Calculated properties

[LDA] Ga1 Ge1 Ru2 (space group Fm-3m): theoretical electronic band gap = 0.0 eV
[PET-MAD-S 1.6+D3(BJ) (machine-learned potential)] As2 Mg1 P2 (space group P2_1/c): E_f = -0.3 eV atom⁻¹
[PBEsol] Fe2 Pd1 (space group Fd-3m) (remark: without LO-TO splitting): ω_max(Γ) = 334 cm-1
[PBEsol] cubic CsCdCl3 (space group Pm-3m): E_f = -1.5 eV atom⁻¹ [measured: CsCdCl3 (6-layer polytype, P63/mmc): formation enthalpy -873 kJ/mol (powder, 298.1 K, solution calorimetry)]
[MS1] MgCdNb2S7 (space group C2): E_f = -0.8 eV atom⁻¹
[LDA] Ag2 Ge1 Hg1 S1 Se3 (space group Cm), ε_biax = +1% in the (001) plane: volume = 24 Å3/atom
[HSE06] ZnGa2SiAs4 (space group I-42m): volume = 22 Å3/atom
[r2SCAN] In3 Rh2 (space group P-3m1), [0001] axis strained uniaxially by -0.8%: density of electronic states g(E) within roughly 0.2 eV on either side of the Fermi level = 0.620 states/eV per atom, strain-induced change in total energy = 0.712 meV/atom, uniaxial normal stress (compression negative) = -1.608 GPa
[r2SCAN] Al1 Ti2 (space group P-62m): lattice parameter a = 5.046 angstrom, c = 4.538 angstrom, density = 4.073 g/cm³, mean NN distance = 2.781 angstrom
[r2SCAN] BePb2SnTe4 (space group P2/m): average Be-site bond length (6 nearest neighbors) = 2.887 angstrom
[PBEsol] Br6 Pd1 Sr1 (space group R-3): GH = 7.81 GPa, Young's modulus E in the Hill approximation = 21.35 GPa, elastic constant C11 = 38.18 GPa, elastic constant C12 = 19.51 GPa, elastic constant C13 = 20.73 GPa
[rVV10] ZnGa2GeO6 (space group P-3m1) (remark: without LO-TO splitting): ω_max(Γ) = 741 cm-1